Within DFT (PBEsol), the (101) surface plane of Ni2B (space group I4/mcm) (6.4 Å film) is found to have a work function Φ of 4.98 eV.

The (100) surface plane of ordered Ge0.25Si0.75 (space group C2) (13.5 Å film, hydrogen-capped) was studied in DFT (PBE), where its work function Φ equals 4.19 eV.

The (001) surface plane of ThBiSe (space group P4/nmm) (8.7 Å film) was studied in DFT (r2SCAN), where its work function Φ equals 3.27 eV.

Within DFT (PBE), the (010) surface of TiIrO4 (space group Cmmm) (6.5 Å film) is found to have a work function Φ of 6.06 eV.

The (110) surface plane of B2 LaHg (5.5 Å film) was studied in DFT (PBEsol), where its work function Φ equals 2.16 eV.

The (100) surface of Tl2NiSnTe4 (space group I-42m) (12.5 Å film) was studied in DFT (PBEsol), where its work function Φ equals 4.74 eV.

The (001) surface plane of 3C-Ag (8.2 Å film) was studied in DFT (r2SCAN), where its work function Φ equals 4.11 eV. In experiments on it, the work function is 4.64 eV (fcc, single crystal, (001) face).

Within DFT (LDA), a nanosheet of HfTaPtSe6 (space group Cm) (1 layer) (remark: doubtful) is found to have a work function Φ of 4.89 eV.

Within DFT (LDA), the (110) surface plane of AuSn3 (space group P4/mmm) (8.4 Å film) is found to have a work function Φ of 4.60 eV.

Within WC, the (001) surface plane of FePtSi2 (space group P2_1) (14.1 Å film) (remark: doubtful) is found to have a work function Φ of 4.89 eV.

Within DFT (PBEsol), the (0001) surface of TaCo3 (space group R-3m) (16.4 Å film) is found to have a work function Φ of 5.01 eV.

Within DFT (PBEsol), the (10-10) surface of Fe2Si (space group P-3m1) (10.1 Å film) is found to have a work function Φ of 4.69 eV.

The (11-20) surface plane of HfNbC2 (space group P-6m2) (8.0 Å film) was studied in DFT (r2SCAN), where its work function Φ equals 3.72 eV.

A nanosheet of HfSnS2Te2 (space group Pm) (1 layer) was studied in PBE+D3(BJ) (remark: doubtful), where its work function Φ equals 5.29 eV.

The (100) surface plane of ThSb2 (space group P4/nmm) (6.5 Å film) was studied in r2SCAN+rVV10, where its work function Φ equals 4.16 eV.

A nanosheet of NbSeTe (space group P6_3mc) (3 layers) was studied in SCAN (remark: doubtful), where its work function Φ equals 5.38 eV.

Lead on the gallium site in a sheet of InGaSeTe (1 in 9) was studied in WC (remark: doubtful), where its work function Φ equals 4.69 eV.

Within DFT (PBE), the (11-20) surface plane of ordered Ta0.5Nb0.5N (space group P-6m2) (5.9 Å film) is found to have a work function Φ of 4.18 eV.

The (10-11) surface plane of trigonal Te (space group P3_221) (11.6 Å film) was studied in revPBE, where its work function Φ equals 4.46 eV. In the lab, Te (P3121) shows a work function of 4.95 eV.

P substituting for Te (site 3 of 3) in a sheet of Sb4Se3Te3 (1 in 6) was studied in DFT (r2SCAN) (remark: doubtful), where its work function Φ equals 5.32 eV.

A film with its surfaces parallel to the (111) planes of MnPt3 (about 9 Å thick, with Ta for the outermost Mn) was studied in DFT (PBEsol), where its work function Φ equals 5.55 eV.

Within DFT (PBEsol), the (110) surface plane of TiAuCu2 (space group P4/mmm) (4.5 Å film) is found to have a work function Φ of 4.49 eV.

The (100) surface plane of PdNiGe2 (space group Pmn2_1) (7.1 Å film) was studied in PBE+rVV10L, where its work function Φ equals 4.56 eV.

Within rSCAN, the (001) surface plane of W2MoSi6 (space group C222) (13.3 Å film) is found to have a work function Φ of 4.32 eV.